{"compound": "WSi2Ru", "space_group": "Fm-3m", "method": "PBEsol", "calculated density [g/cm³]": 10.77, "mean nearest-neighbour (NN) spacing [Å]": 2.575, "lattice constant a [Å]": 5.947, "⟨d⟩ from the Si site to its 8 NNs [Å]": 2.575}
{"compound": "rock-salt scandium monoselenide", "method": "PBEsol", "calculated density [g/cm³]": 5.223, "mean nearest-neighbour (NN) spacing [Å]": 2.701, "lattice constant a [Å]": 5.402, "⟨d⟩ from the Se site to its 6 NNs [Å]": 2.701, "observed": "a = 5.398 Å (NaCl type, 298 K)"}
{"compound": "Nb", "space_group": "Im-3m", "system": "-1.5% biaxial strain in the (001) plane", "method": "PBEsol", "calculated density [g/cm³]": 8.909, "mean nearest-neighbour (NN) spacing [Å]": 2.824, "min. Nb–1NN distance [Å]": 2.824, "largest Nb–ligand distance in the first coordination shell [Å]": 2.824, "lattice strain Δd/d0 of the (001) planes [%]": 1.700, "observed": "unstrained Nb (Im-3m): density = 8.569 g/cm³ (293 K)"}
{"compound": "cubic perovskite Rh3YB", "method": "PBEsol", "calculated density [g/cm³]": 9.493, "mean nearest-neighbour (NN) spacing [Å]": 2.247, "lattice constant a [Å]": 4.149, "⟨d⟩ from the Y site to its 12 NNs [Å]": 2.934, "observed": "a = 4.165 Å (300 K, powder X-ray diffraction)"}
{"compound": "tetragonal AlInP2", "space_group": "#115", "method": "PBEsol", "calculated density [g/cm³]": 3.713, "mean nearest-neighbour (NN) spacing [Å]": 2.436, "lattice constant a [Å]": 4.009, "unit-cell edge length c [Å]": 11.34, "⟨d⟩ from the In site to its 4 NNs [Å]": 2.523}
{"compound": "C", "space_group": "Fd-3m", "system": "+1.6% biaxial strain in the (001) plane", "method": "PBEsol", "calculated density [g/cm³]": 3.466, "mean nearest-neighbour (NN) spacing [Å]": 1.552, "min. C–1NN distance [Å]": 1.552, "largest C–ligand distance in the first coordination shell [Å]": 1.552, "lattice strain Δd/d0 of the (001) planes [%]": -0.420, "observed": "unstrained C (diamond, Fd-3m): density = 3.5 g/cm³ (300 K)"}
{"compound": "B2 ZnSc", "space_group": "#221", "method": "PBEsol", "calculated density [g/cm³]": 5.085, "mean nearest-neighbour (NN) spacing [Å]": 2.860, "lattice constant a [Å]": 3.303, "⟨d⟩ from the Sc site to its 8 NNs [Å]": 2.860, "observed": "a = 3.35 Å (diffraction)"}
{"compound": "PbTiS3", "space_group": "P4mm", "method": "r2SCAN", "calculated density [g/cm³]": 4.765, "mean nearest-neighbour (NN) spacing [Å]": 2.405, "lattice constant a [Å]": 4.665, "unit-cell edge length c [Å]": 5.624, "average distance from the S site to its first coordination shell [Å]": 2.380, "observed": "PbTiS3 (tetragonal): density = 5.74 g/cm³ (calculated from X-ray cell)"}
{"compound": "orthorhombic Nb3ZrC4", "space_group": "#47", "method": "r2SCAN", "calculated density [g/cm³]": 7.445, "mean nearest-neighbour (NN) spacing [Å]": 2.249, "lattice constant a [Å]": 3.204, "b [Å]": 4.531, "unit-cell edge length c [Å]": 6.422, "⟨d⟩ from the Nb site to its 6 NNs [Å]": 2.260}
{"compound": "gallium arsenide", "system": "-3% biaxial strain in the (001) plane", "method": "PBEsol", "calculated density [g/cm³]": 5.474, "mean nearest-neighbour (NN) spacing [Å]": 2.426, "min. Ga–1NN distance [Å]": 2.426, "largest Ga–ligand distance in the first coordination shell [Å]": 2.426, "lattice strain Δd/d0 of the (001) planes [%]": 2.656, "observed": "unstrained GaAs (zincblende, F-43m): density = 5.31 g/cm³ (300 K)"}
{"compound": "alpha-titanium", "method": "PBEsol", "calculated density [g/cm³]": 4.766, "mean nearest-neighbour (NN) spacing [Å]": 2.840, "lattice constant a [Å]": 2.896, "unit-cell edge length c [Å]": 4.592, "⟨d⟩ from the Ti site to its 12 NNs [Å]": 2.868, "observed": "density = 4.51 g/cm³ (α, hcp, 293 K), a = 2.95, c = 4.68 Å (cph)"}
{"compound": "tetragonal Zr2HfC3", "space_group": "#139", "method": "PBEsol", "calculated density [g/cm³]": 8.750, "mean nearest-neighbour (NN) spacing [Å]": 2.314, "lattice constant a [Å]": 3.287, "unit-cell edge length c [Å]": 13.95, "⟨d⟩ from the Zr site to its 6 NNs [Å]": 2.327}
{"compound": "cubic potassium phosphide", "space_group": "#225", "method": "PBEsol", "calculated density [g/cm³]": 2.029, "mean nearest-neighbour (NN) spacing [Å]": 3.403, "lattice constant a [Å]": 7.859, "⟨d⟩ from the P site to its 8 NNs [Å]": 3.403}
{"compound": "AgCuAl2", "space_group": "P4/mmm", "method": "PBEsol", "calculated density [g/cm³]": 6.374, "mean nearest-neighbour (NN) spacing [Å]": 2.720, "lattice constant a [Å]": 3.977, "unit-cell edge length c [Å]": 3.713, "⟨d⟩ from the Ag site to its 12 NNs [Å]": 2.751}
{"compound": "tetragonal Mo2Ti", "space_group": "#139", "method": "PBEsol", "calculated density [g/cm³]": 8.661, "mean nearest-neighbour (NN) spacing [Å]": 2.679, "lattice constant a [Å]": 3.112, "unit-cell edge length c [Å]": 9.493, "⟨d⟩ from the Mo site to its 8 NNs [Å]": 2.695}
{"compound": "Cs2NaBiCl6", "space_group": "Fm-3m", "method": "r2SCAN", "calculated density [g/cm³]": 3.689, "mean nearest-neighbour (NN) spacing [Å]": 2.931, "lattice constant a [Å]": 10.86, "⟨d⟩ from the Na site to its 6 NNs [Å]": 2.727, "observed": "a = 10.839 Å (cubic double perovskite, single crystal, 300 K, X-ray diffraction)"}